Calculated properties

[rVV10] Al₂Cl₂IBr₃ in P1: electron effective mass m* = 0.87 mₑ
[TASK] wurtsalt ZnZrN2 in P3m1: theoretical direct gap E_g,dir = 3.540 eV
[HISS] HfPS in P4/nmm: theoretical energy band gap = 0.00 eV
[PBEsol] BaRh₂Si in R-3m: compression modulus = 72 GPa
[r2SCAN] HfNbO₄ in I-4m2, P = 16 GPa: relative volume change = -10.82 %
[r²SCAN+D3(BJ)] Na₂AsPS₄ in P1 (remark: without LO-TO splitting): highest-frequency Γ mode without LO–TO splitting = 514 1/cm
[HSE12s] D03 Fe3Ga in Fm-3m: volume = 13.2 A^3/atom [measured: Fe3Ga (Pm-3m): volume 12.45 Å³/atom (diffraction)]
[PBEsol] NaZnCdAlSe3S in P1: ε_s = 9.1